| Crystal | Space group | Case | Theory | Remark | Ionization potential [eV] | expt. |
|---|---|---|---|---|---|---|
| ordered Sn0.5Si0.5O2 | - | (100)-oriented film, ~9 Å thick, indexed on the ordered crystal's axes | HSE06@PBE | - | 8.78 | - |
| PbSeO3 | P21/m | sheet, 2 layers | LDA | - | 6.19 | - |
| (11-20)-oriented rhombohedral ordered AlP0.5As0.5 surface | R3m | 3.9 Å thick film | LDA | - | 6.00 | - |
| (11-20)-oriented rhombohedral ordered Ga0.2Al0.8Sb surface | R3m | 8.7 Å thick film | HSEsol | - | 5.28 | - |
| (0001)-oriented beta-Ge3N4 surface | P63/m | 7.7 Å thick film | TPSS | - | 5.93 | - |
| BiSbSeS2 | - | isolated sheet | LDA | doubtful | 6.36 | - |
| SrZrO3 | Pnma | (100) surface, 8.7 Å film | PBEsol | - | 5.91 | - |
| NaMgAs | P4/nmm | (100) surface, 10.9 Å film | HSE06@PBE | - | 4.62 | - |
| monoclinic ordered Sb2Se1.5Te1.5 | Pm | isolated sheet, layer count 1 | PBE+D3(BJ) | - | 4.64 | - |
| vacancy-ordered double perovskite Rb2TeCl6 | Fm-3m | (111) surface, 12.2 Å film | HSE06@PBE | - | 6.63 | - |
| (100)-oriented orthorhombic Ta2O5 surface | Cmmm | 5.8 Å thick film | PW91 | - | 6.17 | - |
| (11-20)-oriented rhombohedral Al2O3 surface | R-3 | 7.3 Å thick film | HSE06@PBE | - | 8.61 | - |
| Li2HCl | R-3m | (11-20) surface, 5.0 Å film | PBEsol | - | 5.02 | - |
| (0001)-oriented alpha-quartz GeO2 surface | P3221 | 9.4 Å thick film | PBEsol | - | 7.96 | - |
| (110)-oriented zircon-type ZrSiO4 surface | - | 9.4 Å thick film | LAK | - | 8.23 | - |
| ZrTiO4 | P21 | (001) surface, 10.3 Å film | PBE | - | 4.31 | - |
| AlBN2 | - | (11-20)-oriented film, around 7 Å in thickness, indices relative to the ordered structure's axes, outermost Al exchanged for In | r2SCAN | - | 4.11 | - |
| In10AlGaTe12 | - | sheet | AM05 | doubtful | 5.22 | - |
| hexagonal GeC | P-6m2 | isolated sheet, 3 ML | rSCAN | - | 5.16 | - |
| wurtzite CdSe | P63mc | (11-20) surface, 6.5 Å film | PBEsol | - | 5.84 | CdSe (P63mc): ionisation energy = 6.62 eV (photoemission) |
| (0001)-oriented β-Si3N4 surface | P63/m | 7.3 Å thick film | HSE06@PBE | - | 6.68 | - |
| (010)-oriented orthorhombic Ti2N2O surface | Cmc21 | 6.1 Å thick film | PBE | - | 4.82 | - |
| MgCdTe2 | P3m1 | (11-20) surface, 4.6 Å film | LDA | - | 5.93 | - |
| CdSiCl6 | R3 | sheet, 2 layers | rev-vdW-DF2 | doubtful | 7.65 | - |
| rhombohedral GeSb2S2Te2 | R3m | isolated sheet, layer count 1 | HSEsol | doubtful: the step to a band edge, which was taken from another method's bands, may not hold here | 4.56 | - |
| (11-20)-oriented hexagonal ordered Mg0.5Zn0.5O surface | P-6m2 | 7.0 Å thick film | HSE06@PBE | - | 6.29 | - |
| 2H-WTe2 | P63/mmc | isolated sheet, 3 ML | rev-vdW-DF2 | - | 4.89 | - |
| BiSbSeTe2 | C2/m | sheet, 2 layers | HSE06@PBE | - | 4.99 | - |
| (11-20)-oriented rhombohedral B2NP surface | R3m | 5.8 Å thick film | rSCAN | - | 5.61 | - |
| monoclinic CuGaBr4 | P2/m | isolated sheet, 2 ML | PBE+D3(BJ) | - | 5.17 | - |
| (111)-oriented Ge surface | - | slab thickness 9.8 Å, H-passivated | PBEsol | - | 4.44 | - |
| wurtzite AlP | P63mc | (10-10) surface, 13.4 Å film | r2SCAN+D4 | - | 5.90 | - |